Calculated properties

We ran BEEF-vdW on Y2ScInN4 (space group P4/mmm) (ε_biax = -1% in the (001) plane) and found that its volume is 13.6 Å³ per atom.
When ScAgCuCd (space group F-43m) is calculated with HSE06 hybrid DFT, the volume is 17.9 Å³ per atom.
When MgZnO2 (space group P4/mmm) (uniaxial strain ε = +1% along [110]) is calculated with r2SCAN meta-GGA, the volume is 9.6 Å³ per atom.
When MnIr2 (space group Cmmm) is calculated with DFT-LDA (remark: doubtful), the volume is 12.8 Å³ per atom.
When Rh4AgLi (space group Pmmm) is calculated with HSE06 hybrid DFT, the volume is 13.9 Å³ per atom.
We ran PET-OMat-S (machine-learned potential) on MgCd4S2Se3 (space group Imm2) and found that its volume is 27.7 Å³ per atom.
We ran vdW-DF3-opt2 on scandium orthoarsenate (space group Cmmm) and found that its volume is 10.9 Å³ per atom.
We ran SevenNet-l3i5 (machine-learned potential) on titanium monoboride (space group P2_1/m) and found that its volume is 10.7 Å³ per atom. As measured, TiB (Pnma) has a volume of 10.67 Å³/atom (diffraction).
We ran r2SCAN meta-GGA on RbYRuH6 (space group F-43m) and found that its volume is 11.6 Å³ per atom.
When CO2 (space group Cc) is calculated with MACE-MPA-0+D3(BJ) (machine-learned potential), the volume is 8.2 Å³ per atom. Experimentally, CO2 (Pa-3) has a volume of 14.82 Å³/atom (150 K, diffraction).
When Hg3Be2Se5 (space group R3m) is calculated with SevenNet-0 (machine-learned potential), the volume is 25.0 Å³ per atom.
We ran MACE-MPA-0 (machine-learned potential) on Pb3SnS2Se2 (space group R-3m) and found that its volume is 28.1 Å³ per atom.